{"compound": "TaVCa₂O₆", "space_group": "P2₁/m", "method": "PBE+U", "volume [Å³ per atom]": 12.1}
{"compound": "GeSiO4", "space_group": "Cmmm", "method": "PET-OMat-S (machine-learned potential)", "volume [Å³ per atom]": 8.9}
{"compound": "Ag2CuAl9", "space_group": "P4/mmm", "system": "+1.6% biaxial strain in the (001) plane", "method": "r²SCAN", "volume [Å³ per atom]": 16.1}
{"compound": "CdRbSb", "space_group": "P4/nmm", "system": "+2.4% biaxial strain parallel to (001)", "method": "PET-OMAD-S+D3(BJ) (machine-learned potential)", "volume [Å³ per atom]": 31.5}
{"compound": "PbAg₂GeTe₄", "space_group": "Ama2", "system": "-1.6% biaxial strain parallel to (001)", "method": "PBEsol", "volume [Å³ per atom]": 29.3}
{"compound": "Al6N5P", "space_group": "Cm", "method": "MACE-MPA-0 (machine-learned potential)", "volume [Å³ per atom]": 12.1}
{"compound": "InSn", "space_group": "P3m1", "method": "r²SCAN", "volume [Å³ per atom]": 26.9}
{"compound": "BiFeO3", "space_group": "R3c", "system": "+1% biaxial strain in the (0001) plane", "method": "PBE", "remark": "not the ground state; doubtful", "volume [Å³ per atom]": 12.6, "expt.": "unstrained BiFeO3 (R3c): volume 12.46 Å³/atom (298 K, diffraction)"}
{"compound": "Al2Ga2NP3", "space_group": "R3m", "system": "at 3 GPa", "method": "MACE-MPA-0 (machine-learned potential)", "volume [Å³ per atom]": 18.0}
{"compound": "zinc-blende ZnO", "method": "rigid-ion Morse (force field)", "volume [Å³ per atom]": 11.7, "expt.": "ZnO (P63mc): volume 11.90 Å³/atom (293 K, diffraction)"}
{"compound": "H4MgCdO4", "space_group": "C2/m", "method": "SevenNet-l3i5+D3(BJ) (machine-learned potential)", "volume [Å³ per atom]": 9.0}
{"compound": "InGa₃As₃Bi", "space_group": "Amm2", "method": "PBEsol", "volume [Å³ per atom]": 26.1}